When a (312) slab of CdAl₄Sb₄S (space group #82) is calculated with r2SCAN+rVV10, the VBM depth below vacuum (semi-local functional) is 5.15 eV and the semilocal electron affinity χ = E_vac − E_C is 3.72 eV.
We ran r2SCAN+rVV10 on a (100) slab of Mg₂HgTe₃ (space group #44) and found that its VBM depth below vacuum (semi-local functional) is 5.82 eV and its semilocal electron affinity χ = E_vac − E_C is 4.13 eV.
We ran r2SCAN+rVV10 on a (010) slab of CuInSnS₃ (space group #36) and found that its VBM depth below vacuum (semi-local functional) is 4.65 eV and its semilocal electron affinity χ = E_vac − E_C is 3.75 eV.
We ran r2SCAN+rVV10 on a (100) slab of MgAl₂O₄ spinel (atoms: as cut) (remark: a learned potential puts a cut that couldn't be used 0.15 J/m² lower) and found that its VBM depth below vacuum (semi-local functional) is 4.82 eV and its semilocal electron affinity χ = E_vac − E_C is -1.39 eV.
We ran r2SCAN+rVV10 on the (310) surface of MgZn4O5 (space group I4/m) and found that its VBM depth below vacuum (semi-local functional) is 5.16 eV and its semilocal electron affinity χ = E_vac − E_C is 3.12 eV. In the lab, Zn0.8Mg0.2O (P63mc) shows an electron affinity of 3.7 eV (film, UPS and UV-vis Tauc gap).
We ran r2SCAN+rVV10 on a (112) slab of Cu₂BeSiS₄ (space group #82) (remark: from the mean of two faces 0.9 eV apart) and found that its VBM depth below vacuum (semi-local functional) is 6.37 eV and its semilocal electron affinity χ = E_vac − E_C is 4.26 eV.
When a (110) slab of AgCd₂AlS₄ (space group #31) (against: CdS) is calculated with r²SCAN, the VBM depth below vacuum (semi-local functional) is 6.31 eV and the semilocal electron affinity χ = E_vac − E_C is 4.32 eV.
When a (112̄0) slab of ZnSnN₂ (space group #156) is calculated with r2SCAN+rVV10, the VBM depth below vacuum (semi-local functional) is 4.65 eV and the semilocal electron affinity χ = E_vac − E_C is 3.42 eV.
When a (102) slab of AgCuCdSiTe₄ (space group #82) is calculated with r2SCAN+rVV10 (remark: a learned potential puts a cut that couldn't be used 0.06 J/m² lower), the VBM depth below vacuum (semi-local functional) is 5.08 eV and the semilocal electron affinity χ = E_vac − E_C is 4.13 eV.
When a (011̄2) slab of ZnHfF₆ (space group #148) (atoms: as cut) is calculated with r2SCAN+rVV10, the VBM depth below vacuum (semi-local functional) is 10.48 eV and the semilocal electron affinity χ = E_vac − E_C is 3.64 eV.
We ran r2SCAN+rVV10 on the (110) surface of Cd4Te2SeS (space group I-4) and found that its VBM depth below vacuum (semi-local functional) is 5.74 eV and its semilocal electron affinity χ = E_vac − E_C is 4.64 eV.
We ran r2SCAN+rVV10 on a (001) slab of Sr₃Ga₂O₆ (space group #4) and found that its VBM depth below vacuum (semi-local functional) is 5.33 eV and its semilocal electron affinity χ = E_vac − E_C is 2.14 eV.